Simulation summary

compound	symmetry	method	result	measured
magnesium metagermanate	R32, No. 155	DFT (PBE)	calculated band gap 2.73 eV	MgGeO3 (Pbca): optical gap 5.68 eV (polycrystal, 295 K, diffuse reflectance)
ZrTi3N4	Pm-3m	DFT-LDA	density of states within about 0.4 eV of the Fermi level 0.424 states/eV per atom	-